Computed values

orthorhombic Rb3Mg3CH3Br8 (Ama2) by hybrid DFT (HSE06) → calculated band gap 4.94 eV
hexagonal WNiP2 (P6_3/mmc) by DFT (r2SCAN) → net magnetic moment 0.00 μB/atom
(10-11)-oriented hexagonal Sc2Zr3Si3 surface (P6_3/mcm) by DFT (r2SCAN) → surface energy 1.92 J/m2
monoclinic Ta35WN18 (Cm) by DFT (r2SCAN) → density 15.71 g/cm³, energy above competing phases 20 meV/atom, cohesive energy 7.91 eV/atom, states at Fermi level 0.30 per eV per atom
brannerite-type zinc metavanadate by DD-RSH-CAM with spin-orbit coupling → calculated band gap 4.86 eV; vs measured: band gap 2.09 eV (powder, diffuse reflectance)
MgZnO2 (P3m1), interstitial Au by the study of a defect (r²SCAN, against HSE06's band edges, with one trapped carrier's self-interaction removed) → defect's formation energy in mid-gap, under the growth that favours it 3.69 eV, mid-gap cost of interstitial Au from its element 3.69 eV
leiteite (zinc metaarsenite) by r²SCAN+rVV10 → density 4.70 g/cm³, energy above competing phases -16 meV/atom, cohesive energy 4.18 eV/atom; vs measured: density 4.62 g/cm³ (leiteite, single crystal)
YSnSi (Cmcm) by DFT (r2SCAN) → bulk modulus 73 GPa
Nb4N5 (P-3m1) by DFT (r2SCAN) → volume 10.5 Å³/atom; vs measured: Nb4N5 (I4/m): volume 11.28 Å³/atom (diffraction)
rhombohedral sodium metaniobate (R3c), ion: O, by: vacancy, directions: 3 by a learned potential (on structures that it relaxed and DFT didn't) → migration barrier for O by vacancies in all three directions, by a learned potential 0.48 eV
(110)-oriented tetragonal Ca2ZnN2 surface (I4/mmm) by DFT (r2SCAN) (remark: on (110), N next to Ca, H to N) → energy of NH3's fragments side by side in r2SCAN -0.57 eV
double perovskite LiBa2IO6 by DFT (r2SCAN) → shear modulus 47 GPa, Young's modulus 120 GPa
Li5Au6Al (P2/m) by DFT (r2SCAN) → net magnetic moment 0.00 μB/atom
tetragonal GdMgSn (I4/mmm) by DFT (r2SCAN) → largest atomic moment 7.21 μB, magnetisation 0.00 T, size of the spin polarisation at Fermi level 0.00 %, lead of parallel spins over the best other order -25 meV per magnetic atom
Li2Mg2GeTe (R-3m) by r²SCAN+rVV10 → volume 22.0 Å³/atom
CaAl3BO7 (P21/c) by hybrid DFT (HSE06) → calculated least direct gap 6.47 eV, density 2.97 g/cm³, energy above competing phases 69 meV/atom